We ran r2SCAN on cubic Cd₃ZnS₄ (P4̄3m) (6 GPa) and found that its computed smallest direct gap is 1.949 eV.
We ran r2SCAN on CdMg3S2Te2 (Pm) (+0.75% biaxial strain in the (001) plane) and found that its computed smallest direct gap is 1.509 eV.
We ran HSE06 on rhombohedral Mg₂HgZn₂Se₅ (R3m) (under uniaxial strain of +2% in the [112̄0] direction) and found that its computed smallest direct gap is 1.417 eV, its energy relative to the unstrained cell is 1.747 meV/atom and its uniaxial stress, positive in tension is 1.085 GPa.
We ran HSEsol on monoclinic Ge₃Si (C2/m) and found that its computed smallest direct gap is 1.091 eV.
When CdS (P63mc) is measured, the band gap is 2.45 eV (298 K). When rhombohedral CdS (R3m) is calculated with DD-RSH-CAM, the computed smallest direct gap is 2.714 eV.
Experiment gives unstrained MgTe (F-43m) a band gap of 3.67 eV (2 K). When MgTe (F-43m) (-0.8% biaxial strain in the (001) plane) is calculated with HSE06, the computed smallest direct gap is 3.270 eV.
We ran PBE0 on Mg2HgZnTe4 (Pmm2) (+1.6% biaxial strain in the (100) plane, other dimensions held) and found that its computed smallest direct gap is 2.288 eV.
When rhombohedral Cs₃TlF₄ (R3m) ((0001) plane strained biaxially by +1%) is calculated with evGW0@r²SCAN, the computed smallest direct gap is 7.592 eV.
In the lab, SnO2 (P42/mnm) shows a band gap of 3.3 eV (powder, diffuse-reflectance absorption edge). When orthorhombic SnO₂ (Ima2) is calculated with HSE06, the computed smallest direct gap is 4.185 eV.
When InS (β, orthorhombic) is measured, the smallest direct gap is 2.58 eV. When tetragonal InS (I4/mmm) is calculated with HSE06+D3(BJ), the computed smallest direct gap is 1.782 eV.
When tetragonal Tl₂CdZnF₆ (P4/mmm) (4 GPa) is calculated with B3PW91, the computed smallest direct gap is 5.542 eV.
When tetragonal Sr₅SSe₄ (I4/mmm) (4 GPa) is calculated with HSE06, the computed smallest direct gap is 3.000 eV.
We ran LDA on tetragonal InAl₃P₂Sb₂ (P4̄m2) and found that its computed smallest direct gap is 1.058 eV.
When tetragonal GaAl₂P₂Sb (I4̄m2) ((001) plane strained biaxially by +3%) is calculated with vdW-DF3-opt2, the computed smallest direct gap is 0.887 eV.
We ran HSE06 on Mg3ZnSe2Te2 (Amm2) and found that its computed smallest direct gap is 2.364 eV.
When monoclinic RbLiZnS₂ (C2/c) ((100) plane strained biaxially by +1.5%) is calculated with HSE06, the computed smallest direct gap is 3.727 eV.
We ran HISS+SOC on orthorhombic Ca₂SnTe₃ (Immm) and found that its computed smallest direct gap is 1.643 eV.
We ran HSE06 on monoclinic HgAlTlSnBr₄ (Cm) and found that its computed smallest direct gap is 1.768 eV.
We ran revTPSS on RuAl2 (Fddd) (at 2 GPa) (remark: doubtful: the gap is so narrow that the bands may be crossed or inverted) and found that its computed smallest direct gap is 1.246 eV.
When AuSbO4 (C2/c) is calculated with HSE06, the computed smallest direct gap is 3.796 eV.
When cubic Ba₂AlVO₆ (Fm3̄m) (lattice fixed to that of Sr₂AlVO₆) is calculated with PBE0-1/3, the computed smallest direct gap is 4.365 eV.
We ran r2SCAN on tetragonal HfZr₂TiO₈ (P4̄2m) ((100) plane strained biaxially by -0.5%) and found that its computed smallest direct gap is 3.923 eV.
When orthorhombic BeCdSeTe (Pmm2) ((100) plane strained biaxially by +1.5%) is calculated with HSE06, the computed smallest direct gap is 1.589 eV, the energy relative to the unstrained cell is 3.893 meV/atom and the mean in-plane stress, positive in tension is 1.637 GPa.
When tetragonal LiCuSc₂S₄ (I4̄2m) is calculated with HSE12, the computed smallest direct gap is 3.288 eV, the shear modulus (Hill average) is 14.88 GPa, the Young's modulus (Hill average) is 40.81 GPa, the elastic constant C11 is 69.82 GPa, the elastic constant C12 is 52.44 GPa and the elastic constant C13 is 45.14 GPa.